Calculated properties

DFT (PBEsol) predicts that a substitutional zirconium impurity at the hafnium site (site 2 of 2) in ordered Hf0.8Ti0.2N (space group I4/mmm) (1-in-20 replacement) has a lattice constant a of 3.152 Å, a lattice constant c of 22.30 Å, a mean distance from the doped site to its 6 nearest neighbours of 2.250 Å and a change in volume per atom of 0.148 %.

DFT (PBEsol) gives a substitutional carbon impurity at the nitrogen site (next to 4 Ge) in ordered Ge2.5Si0.5N4 (space group F-43m) (1-in-16 replacement) (remark: doubtful: the moment doesn't fit the electron count, so bands are partly filled on this k-mesh) a net spin moment of the cell of 0.500 μB and a largest spin moment on one atom of 0.075 μB.

r2SCAN meta-GGA predicts that a neutral nitrogen vacancy in TiN (space group I4/mmm) (biaxially strained by +0.75% in the (001) plane, supercell of 54 atoms, titanium-rich) (remark: doubtful) has a formation energy of -0.79 eV.

rev-vdW-DF2 gives HfZr2TiO8 (space group I-42m) (remark: doubtful: it includes the strain energy of another functional's geometry) an energy of mixing from HfZr3O8 and HfTi3O8 in the I-42m structure of -20.96 meV/atom.

GFN1-xTB (tight binding) predicts that a neutral monovacancy (site 1 of 2) in Ge (space group P43212) (24-atom cell, chemical potentials of the pure elements) has a formation energy of 1.18 eV.

r2SCAN meta-GGA gives the (11-20) L11 PtPd surface (film 7.0 angstroms in thickness) a work function of 4.86 eV.

DFT (PBE) predicts that PtAl (space group P4/mmm) has a calculated band gap of 0.00 eV. Experimentally, PtAl (cubic chiral B20 (FeSi type), P213) has a band gap of 0 eV (metallic, no gap).

r²SCAN+rVV10 gives BiSbSe3 (space group R3m) (remark: doubtful: the gap is so narrow that the bands may be crossed or inverted) a calculated smallest direct gap of 0.117 eV.

DFT (PBE) gives ordered Cs0.5Li0.5AuS (space group C2/m) (remark: doubtful) a mean distance from Au to its 2 nearest neighbours of 2.345 Å.

DFT (PBEsol) predicts that the (110) chalcopyrite CuInTe2 surface (film 4.5 angstroms in thickness) (remark: doubtful: it includes the strain energy of another functional's geometry) has a surface energy of 0.39 J/m².

DFT (PBEsol) gives the (100) ordered Mg0.2Cd0.8S0.2Se0.8 surface (space group Imm2) (film 6.4 angstroms in thickness) a surface energy of 0.42 J/m².

PBE+D3(BJ) gives neutral gallium on the aluminum site in ordered Ga0.5Al0.5Sb (space group R3m) (28-atom cell, chemical potentials of the pure elements) (remark: doubtful: it includes the strain energy of another functional's geometry) a formation energy of -0.04 eV.

DFT-LDA predicts that a substitutional boron impurity at the carbon site in ordered Si1.5Ge0.5C (space group Imm2) (10% B doping) has a density of states within about 0.4 eV of the Fermi level of 0.093 states/eV per atom.

PBE+D4 gives a neutral copper vacancy in L12-ordered Au3Cu (supercell of 32 atoms) a density of states within about 0.4 eV of the Fermi level of 0.288 states/eV per atom.

PBE+D3(BJ) gives a substitutional bismuth impurity at the niobium site (next to 2 S and 4 Se) in NbSSe (space group Pm) (12.5% Bi doping) a density of states within about 0.4 eV of the Fermi level of 0.511 states/eV per atom.

SevenNet-0 (machine-learned potential) predicts that the (010) surface of scotlandite (PbSO3) (film 8.1 angstroms in thickness) has a surface energy of 0.33 J/m².

r2SCAN meta-GGA gives BaSrBiCl (space group P4/mmm) a formation energy of -1.76 eV per atom.

DFT (PBE) gives the (11-20) surface of HfMoCN (space group P3m1) (6.0 Å film) a density of states within about 0.2 eV of the Fermi level of 0.598 states/eV per atom.

DFT (PBEsol) gives ordered GeS0.2Se0.4Te0.4 (space group Cm) a shortest distance between two atoms of 2.503 Å.

r2SCAN meta-GGA gives Sn substituting for Bi in zinc-blende GaBi (space group F-43m) (1 in 16) a lattice constant a of 6.336 Å, a mean distance from the doped site to its 4 nearest neighbours of 2.637 Å and a change in volume per atom of -0.807 %.

MS2 gives a (11-20)-oriented film of CaAlSi (film thickness ~10 Å, plane indexed on the ordered lattice, Sr replacing the outermost Ca atoms) a work function of 3.83 eV.

DFT-LDA gives a substitutional boron impurity at the carbon site in TaNb2CN2 (space group C2) ((100) biaxial strain ε∥ = +2.4% (ordered-cell indexing), 1 of 4 sublattice sites) a lattice constant a of 6.331 Å, a lattice constant b of 5.227 Å, a lattice constant c of 4.193 Å, a mean distance from the doped site to its 6 nearest neighbours of 2.259 Å and a change in volume per atom of 0.311 %.

r²SCAN+rVV10 gives a substitutional phosphorus impurity at the selenium site in ordered MoSSe0.5Te0.5 (space group P3m1) (1-in-4 replacement) (remark: doubtful: it includes the strain energy of another functional's geometry) a substitution energy of 1.11 eV.

DFT (PBEsol) predicts that a neutral Sb vacancy (next to 3 Se and 3 Te) in a sheet of GeSb2SeTe3 (28-atom cell) has a height between the outermost atoms of 10.52 Å, a mean outward shift of the defect site's first shell of neighbours of -0.025 Å and a largest shift of a host atom of 0.423 Å.

DFT (PBE) predicts that the (11-20) GeSi3C3Sn surface (space group P3m1) (film 6.7 angstroms in thickness) (remark: doubtful: it includes the strain energy of another functional's geometry) has a surface energy of 0.85 J/m².

DFT (PBE) gives the (100) ordered In0.8Ga0.2As surface (space group Imm2) (film 6.5 angstroms in thickness) a calculated smallest direct gap of 0.712 eV. In experiments on In0.8Ga0.2As (alloy, zinc blende, F-43m), the band gap is 0.51 eV (film, 300 K, photoluminescence).

DFT (PBE) gives the (11-20) surface of Ti4Al2CN (space group P-3m1) (7.6 Å film) a surface energy of 2.33 J/m².

r2SCAN meta-GGA predicts that a (010)-oriented film of Zr3RuW2Si3 (t_film ≈ 12 Å, surface ∥ parent {10-10}_hex, Ti replacing the outermost Si) has a density of states within about 0.2 eV of the Fermi level of 0.797 states/eV per atom.

r2SCAN meta-GGA gives SrPd2As2 (space group P4/mmm) a lattice constant a of 4.290 Å and a lattice constant c of 5.504 Å.

DFT (PBE) predicts that ordered Na0.5Li0.5AlS2 (space group P3m1) has a lattice constant a of 3.844 Å, a lattice constant c of 13.79 Å, a density of 1.996 g/cm³, a mean distance to the nearest neighbour of 2.281 Å and a shortest distance between two atoms of 2.115 Å.

PBE+D3(BJ) predicts that a 2D slab of ordered InSe0.5S0.5 (space group P-3m1) (1L) has a cleavage energy of 0.30 J/m².

PBE+D3(BJ) predicts that ordered Al0.5Ga0.5Cl3 (space group C2) has a static dielectric constant of 6.6.